## intermetallic Zr4FeCo (I422)
PBEsol results
volume: 17.9 Å³/atom

## magnesium gallium nitride Mg2GaN (R-3m)
r²SCAN results
elastic constant C13: 18.40 GPa
elastic constant C33: 112.3 GPa
elastic constant C44: 15.40 GPa
Poisson's ratio (Hill average): 0.272
longitudinal speed of sound in a polycrystal: 5.746 km/s
transverse speed of sound in a polycrystal: 3.217 km/s

## cobalt chromium tin oxide CoCr2SnO6 (R3)
SevenNet-0 (machine-learned potential) results
shear modulus (Hill average): 58.45 GPa
Young's modulus (Hill average): 157.5 GPa
elastic constant C11: 265.2 GPa
elastic constant C12: 152.5 GPa
elastic constant C13: 127.5 GPa
elastic constant C33: 220.2 GPa

## HgSe2TeZn2 (Cm)
LDA+U results
calculated smallest direct gap: 0.423 eV

## ordered K0.5Rb2.5AuBr2 (C2/m)
r2SCAN+SOC results
volume: 40.9 Å³/atom

## ordered Cs0.5Rb0.5H (P4/mmm), -2.4% biaxial strain in the (110) plane
PET-MAD-S 1.6 (machine-learned potential) results
energy relative to the unstrained cell: 3.477 meV/atom
mean in-plane stress, positive in tension: -0.946 GPa

## MnAu5Sb (P4/mmm)
LDA results
lowest optical phonon at the zone centre (negative if imaginary): 50.28 cm⁻¹

## rhombohedral BN, at 6 GPa
HSE06 results
calculated band gap: 5.14 eV
observed: BN (3-layer polytype, R3m) at ambient pressure: optical gap = 5.95 eV (8 K, micro-photoluminescence)